Computed values

With PET-OMat-S (machine-learned potential), we obtain for TaTiS4 (P-6m2) (remark: doubtful: it includes the strain energy of another functional's geometry) a formation energy of -1.08 eV per atom. Calculations on ordered Sn0.125Si0.375Ge0.5 (R3m) (-3.6% biaxial strain in the (10-10) plane) with SevenNet-0 (machine-learned potential) yield an atomic volume of 22.7 Å³ per atom. With PW91, we obtain for a nanosheet of Zr3Cl4F2 (+1.5% uniaxial strain in its plane, at right angles to a shortest lattice vector) (remark: doubtful) an average electron effective mass of 1.26 m₀. Calculations on TaNb3CN3 (Pmm2) (+0.5% uniaxial strain along [001]) with rVV10 yield a DOS within ~0.2 eV of EF of 0.375 states/eV per atom. With r2SCAN, we obtain for GeSi5 (I-4m2) (-0.75% biaxial strain in the (001) plane) a strain energy of 1.317 meV atom⁻¹ and a mean in-plane stress σ∥ (positive = tensile) of -1.379 GPa. Calculations on NdTaO4 (P2/c) (+2% biaxial strain in the (010) plane) with PET-OMat-S (machine-learned potential) yield an atomic volume of 13.8 Å³ per atom. When unstrained NdTaO4 (C2/c) is measured, the volume is 13.06 Å³/atom (diffraction). With r2SCAN, we obtain for ordered Zr0.5Ti0.5V2Si6 (P2) (+1.5% shear strain between [100] and [010]) a theoretical bandgap of 0.00 eV. With PBE+D3(BJ), we obtain for ordered AlTe0.25Se0.5S0.25 (P3m1) (+0.75% shear strain between [1-100] and [0001]) a strain energy of 0.058 meV atom⁻¹ and a shear stress σs of 0.073 GPa. With r2SCAN, we obtain for YLuAl2O6 (P-3m1) (remark: doubtful: it includes the strain energy of another functional's geometry) a formation energy of -3.63 eV per atom. Calculations on tetragonal perovskite BaTiO3 with GW (G0W0 from LDA) yield a theoretical bandgap of 3.41 eV. As measured, it has a band gap of 3.2 eV (tetragonal). Calculations on Ni3Pd3Sn2 (Pmm2) with PET-OMat-S (machine-learned potential) yield a formation energy of -0.28 eV per atom. With PBEsol, we obtain for ordered Ba0.25Sr0.75F2 (R-3m) (-0.5% biaxial strain in the (0001) plane) an atomic volume of 16.8 Å³ per atom. With LDA, we obtain for Na3TaS4 (P-43m) (remark: doubtful: it includes the strain energy of another functional's geometry) a formation energy of -1.10 eV per atom. Calculations on Cd3SeTe2 (P-3m1) with r2SCAN yield an atomic volume of 26.5 Å³ per atom. Calculations on hexagonal BaTiS3 (P6_3/mmc) (at 6 GPa) with LDA yield an atomic volume of 19.6 Å³ per atom. Experimentally, BaTiS3 (P63/mmc) at ambient pressure has a volume of 22.92 Å³/atom (diffraction). With LDA, we obtain for ordered Hg0.25Zn0.75S (P3m1) (-1.5% biaxial strain in the (0001) plane) a hole effective mass (harmonic mean over directions) of 0.375 m₀.